HSE06 run on SrMnIn3 (#221), [001] axis strained uniaxially by +1% finished: total magnetic moment per atom = 0.00 μ_B/atom
HSEsol run on Co2Pd2Cu3 (#44), [100] axis strained uniaxially by +1% finished: total magnetic moment per atom = 0.71 μ_B/atom
r²SCAN run on IrCo2Ni8 (#12) finished: total magnetic moment per atom = 0.93 μ_B/atom
LDA run on Ca2Co3Cd (#166), UUD spin structure finished: total magnetic moment per atom = 0.08 μ_B/atom
LDA run on Ni5Cu (#187) finished: total magnetic moment per atom = 0.43 μ_B/atom
HSE06 run on SmMn2Sn2 (#139) (remark: not the ground state) finished: total magnetic moment per atom = 2.83 μ_B/atom
HSE06 run on GdH3 (#194), +1% (0001) biaxial strain finished: total magnetic moment per atom = 1.75 μ_B/atom
LDA run on Ir3Co4 (#71), P = 9 GPa finished: total magnetic moment per atom = 0.29 μ_B/atom
LC-ωPBE run on langasite Ba3Fe3Si2TaO14, UUD spin structure finished: total magnetic moment per atom = 0.22 μ_B/atom
PBEsol run on B20 MnSi (#198) finished: total magnetic moment per atom = 0.45 μ_B/atom [measured: saturation moment per atom 0.2 μB (cubic B20, single crystal, SQUID magnetometry)]
MS-B86bl run on post-perovskite Fe2O3 (#63) finished: total magnetic moment per atom = 1.20 μ_B/atom [measured: Fe2O3 (γ): saturation moment per atom 0.472 μB (4.2 K)]
PBEsol run on Li4MnNiGe2S8 (Amm2) finished: total magnetic moment per atom = 0.43 μ_B/atom
optB88-vdW+U run on C6H15Cl3CuN2O (#33), P = 1.5 GPa finished: total magnetic moment per atom = 0.04 μ_B/atom
HSE06 run on Cr2GaN (#160), opposite spins on successive (11-20) layers finished: total magnetic moment per atom = 0.00 μ_B/atom
r2SCAN+rVV10 run on Mn2STe (#122) (remark: not the ground state) finished: total magnetic moment per atom = 2.50 μ_B/atom
r2SCAN+rVV10 run on VSnO4 (Pmc21) finished: total magnetic moment per atom = 0.17 μ_B/atom
r²SCAN run on Co4Pd5 (I4/mmm) finished: total magnetic moment per atom = 1.04 μ_B/atom
r²SCAN run on TiFeN (#129), udud magnetic order finished: total magnetic moment per atom = 0.00 μ_B/atom
r2SCAN+SOC run on NiCu (#221) finished: total magnetic moment per atom = 0.12 μ_B/atom
r²SCAN run on MnFe8Co3Pt4 (P4mm) finished: total magnetic moment per atom = 2.10 μ_B/atom
BLYP run on MoFe2Pt3 (#123), -1.6% (001) biaxial strain finished: total magnetic moment per atom = 1.06 μ_B/atom
BLYP run on CoRh4 (#87) finished: total magnetic moment per atom = 0.51 μ_B/atom
rVV10 run on Np2Rh2Sn (#127) finished: total magnetic moment per atom = 1.32 μ_B/atom
r²SCAN run on FeMnS3 (P21/m) finished: total magnetic moment per atom = 0.83 μ_B/atom
mBEEF run on AgSmSe2 (#166) finished: total magnetic moment per atom = 1.25 μ_B/atom
LDA run on CrAl (Fd-3m), +3% biaxial strain in the (110) plane finished: total magnetic moment per atom = 0.00 μ_B/atom
LDA run on MnNi5Al4 (P4/mmm) finished: total magnetic moment per atom = 0.40 μ_B/atom
PBEsol run on Pd6NiBi (P4/mmm) finished: total magnetic moment per atom = 0.16 μ_B/atom
MS1 run on VPt4SSe9 (#156) finished: total magnetic moment per atom = 0.09 μ_B/atom
r²SCAN run on Hf5Mn4Cu (#123), [110] axis strained uniaxially by +1.2% finished: total magnetic moment per atom = 0.22 μ_B/atom
PBEsol run on ZrPt5Co2 (I4/mmm) finished: total magnetic moment per atom = 0.58 μ_B/atom
r2SCAN+rVV10 run on TaMnSe5 (P21/m), spins ferromagnetic finished: total magnetic moment per atom = 0.55 μ_B/atom